Calculated properties

When Y2GaSb4 [P-4m2] is calculated with r2SCAN meta-GGA, the density of states within about 0.2 eV of the Fermi level is 0.372 states/eV per atom.
When AgPt [P4/nmm] (on the lattice of RuPt) is calculated with MS1, the density of states within about 0.2 eV of the Fermi level is 0.804 states/eV per atom and the mean Fermi velocity is 4.412 10⁵ m/s.
When LiAgZnIn [F$\bar{4}$3m] (fixed PdAgZnIn cell) is calculated with PBEsol+SOC, the density of states within about 0.2 eV of the Fermi level is 0.251 states/eV per atom and the mean Fermi velocity is 12.28 10⁵ m/s.
When Zr$_{3}$NiO [Cmcm] (ε$_{biax}$ = -0.75% in the (010) plane) is calculated with DFT (PBEsol), the density of states within about 0.2 eV of the Fermi level is 0.669 states/eV per atom, the energy relative to the unstrained cell is 1.606 meV/atom and the mean in-plane stress, positive in tension is -2.259 GPa.
We ran DFT-LDA on Sc$_{4}$In$_{2}$AsTe [Cmmm] and found that its density of states within about 0.2 eV of the Fermi level is 0.697 states/eV per atom.
We ran DFT (PBEsol) on NbWSnP [Imm2] and found that its density of states within about 0.2 eV of the Fermi level is 0.277 states/eV per atom, its mean Fermi velocity is 4.555 10⁵ m/s, its shear modulus (Hill average) is 69.43 GPa, its Young's modulus (Hill average) is 183.9 GPa, its Drude plasma energy (mean over directions) is 3.023 eV and its resistivity times mean free path, ρλ (mean over directions) is 27.68 10⁻¹⁶ Ω m².
When AlB$_{3}$P$_{2}$As$_{2}$ [P3m1] (ε$_{biax}$ = +1% in the (0001) plane) is calculated with MN15-L, the density of states within about 0.2 eV of the Fermi level is 0.073 states/eV per atom.
We ran HISS on Y$_{3}$Pt$_{2}$Zn [P4/mmm] (fixed Y$_{3}$Co$_{2}$Zn cell) and found that its density of states within about 0.2 eV of the Fermi level is 0.503 states/eV per atom.
We ran PBEsol+SOC on Fe7Ga [I4/mmm] and found that its density of states within about 0.2 eV of the Fermi level is 0.752 states/eV per atom, its largest spin moment on one atom is 2.397 μB and its largest orbital moment on one atom, in size is 0.058 μB.
When Cu$_{5}$SnSi [P4/mmm] is calculated with r2SCAN meta-GGA, the density of states within about 0.2 eV of the Fermi level is 0.267 states/eV per atom.
When Hf$_{2}$AlSi$_{2}$ [Immm] (ε$_{biax}$ = -0.8% in the (010) plane) is calculated with vdW-DF3-opt2, the density of states within about 0.2 eV of the Fermi level is 0.400 states/eV per atom.
When Fe$_{2}$Ni$_{3}$Cu [P4/mmm] is calculated with PBEsol+SOC, the density of states within about 0.2 eV of the Fermi level is 0.729 states/eV per atom, the largest spin moment on one atom is 2.513 μB and the largest orbital moment on one atom, in size is 0.053 μB.
When Zr$_{2}$TiZn [P4/mmm] is calculated with HSE06 hybrid DFT, the density of states within about 0.2 eV of the Fermi level is 0.903 states/eV per atom, the mean Fermi velocity is 3.410 10⁵ m/s, the shear modulus (Hill average) is 37.13 GPa, the Young's modulus (Hill average) is 99.46 GPa, the elastic constant C11 is 152.1 GPa and the elastic constant C12 is 59.67 GPa.
When WC (tungsten carbide) [Fm$\bar{3}$m] (fixed TiC cell) is calculated with r2SCAN meta-GGA, the density of states within about 0.2 eV of the Fermi level is 0.494 states/eV per atom.
When CaLiScIn [F-43m] is calculated with r2SCAN meta-GGA, the density of states within about 0.2 eV of the Fermi level is 0.639 states/eV per atom and the mean Fermi velocity is 3.414 10⁵ m/s.
When NbRu$_{5}$Si$_{4}$ [P4/mmm] is calculated with HSE06 hybrid DFT (remark: doubtful), the density of states within about 0.2 eV of the Fermi level is 0.288 states/eV per atom.
When Hf$_{3}$TiRh$_{2}$ [P4mm] (ε$_{biax}$ = -1.5% in the (001) plane) is calculated with LDA+SOC, the density of states within about 0.2 eV of the Fermi level is 0.681 states/eV per atom.
When Zr2CTe [P63/mmc] (on the lattice of Zr2BTe) is calculated with r2SCAN meta-GGA, the density of states within about 0.2 eV of the Fermi level is 0.261 states/eV per atom.
When unstrained Fe3Ge (Pm-3m) is measured, the ordered moment is 2.2 μB (for Fe, magnetization and Mossbauer spectroscopy). When Fe$_{3}$Ge [Fm$\bar{3}$m] (ε$_{biax}$ = +2% in the (110) plane) is calculated with DFT-LDA, the density of states within about 0.2 eV of the Fermi level is 0.885 states/eV per atom, the mean Fermi velocity is 2.547 10⁵ m/s, the spin polarisation near the Fermi level is -24.51 % and the largest spin moment on one atom is 2.519 μB.
We ran HSE06 hybrid DFT on BaAgCuZn [R3m] and found that its density of states within about 0.2 eV of the Fermi level is 0.464 states/eV per atom.
We ran r²SCAN-L on marcasite-type ruthenium dinitride (+4.5% [001] uniaxial strain) (remark: doubtful: the average over energy may be far from the value at the Fermi level itself, and can even change the other way) and found that its density of states within about 0.2 eV of the Fermi level is 0.465 states/eV per atom.
We ran SCAN on VMo$_{2}$ [Cmcm] and found that its density of states within about 0.2 eV of the Fermi level is 0.538 states/eV per atom.
When GeSi$_{4}$C [Cm] is calculated with mBEEF, the density of states within about 0.2 eV of the Fermi level is 0.035 states/eV per atom.
We ran DFT-LDA on B1 hafnium nitride (+0.8% [111] uniaxial strain) and found that its density of states within about 0.2 eV of the Fermi level is 0.288 states/eV per atom, its mean Fermi velocity is 11.28 10⁵ m/s, its energy relative to the unstrained cell is 0.722 meV/atom and its uniaxial stress, positive in tension is 2.635 GPa.